* Sn2Si7C in P1, -2.4% biaxial strain in the (001) plane: r2SCAN a-axis length 3.730 angstrom, unit-cell edge length b 5.315 angstrom, unit-cell parameter c 10.30 angstrom, mass density 3.817 g/cm³, average nearest-neighbor distance 2.214 angstrom, minimum first-shell coordination distance d_min of Si 1.912 angstrom
* MoSTe in R3m, [1-100] axis strained by +2%, remaining dimensions unchanged: r2SCAN+D3(BJ) average nearest-neighbor distance 2.522 angstrom, minimum first-shell coordination distance d_min of Te 2.709 angstrom, largest Te–ligand distance in the first coordination shell 2.721 angstrom
* LiSrLaSn₃O₉ in P3m1: PBE V/N 13.7 Å³/atom
* barium calcium titanium oxide BaCaTi₂O₆ in P4/mmm: PBE a-axis length 3.952 angstrom, unit-cell parameter c 7.889 angstrom, mass density 4.974 g/cm³, average nearest-neighbor distance 2.117 angstrom, minimum first-shell coordination distance d_min of Ti 1.906 angstrom, largest Ti–ligand distance in the first coordination shell 2.039 angstrom
* bismuth iron aluminum oxide Bi₂FeAlO₆ in C2/m: SCAN DOS within ~0.2 eV of EF 0.124 states/eV per atom, near-EF spin polarization -47.46 %
* monoclinic WO₃ in P2₁/c, (001) in-plane biaxial strain of +1.5%: PBE V/N 14.5 Å³/atom; vs expt.: unstrained WO3 (P21/c): volume = 13.24 Å³/atom (diffraction)
* indium scandium aluminum nitride InSc₃AlN₅ in Cm: MS2 V/N 11.1 Å³/atom
* NaAg3Li4S4 in P-43m: MACE-MPA-0 (machine-learned potential) bulk modulus B 44 GPa
* marcasite RuP₂, uniaxially strained by +3% along [100]: LDA softest optical mode frequency at q = 0 (negative if unstable) 188.6 cm^-1
* tin magnesium oxide Sn₃MgO₄, ultrathin sheet, strained +1.5% along both in-plane axes: TPSS calculated lowest direct band-gap energy E_dir 2.838 eV
* hafnium nickel silicide Hf₃Ni₂Si₃ in Cmcm, (001) in-plane biaxial strain of +2%: MACE-MPA-0 (machine-learned potential) E_strain 11.11 meV per atom, direction-averaged in-plane stress σip (positive for tension) 5.638 GPa
* Bi₃SbTe₆, ultrathin sheet: PBE+D3 E_vac − E_VBM 5.18 eV
* gallium aluminum sulfide GaAl₃S₆ in R-3: vdW-DF-cx calculated band-gap energy 1.26 eV
* InGaPBi in Pmm2: PBEsol DOS within ~0.2 eV of EF 0.156 states/eV per atom, average electron speed at the Fermi level 4.120 10⁵ m/s
* cubic GeTe in Fm-3m: HSE06@PBE calculated band-gap energy 0.36 eV; vs expt.: GeTe (amorphous): optical gap = 0.52 eV (298 K, photon energy where absorption coefficient is 100 cm-1)
* vanadium molybdenum nitride VMoN₂ in P-3m1, (0001) in-plane biaxial strain of +2.4%: PBEsol a-axis length 2.849 angstrom, unit-cell parameter c 5.384 angstrom, mass density 7.674 g/cm³, average nearest-neighbor distance 2.102 angstrom, minimum first-shell coordination distance d_min of N 2.077 angstrom, largest N–ligand distance in the first coordination shell 2.175 angstrom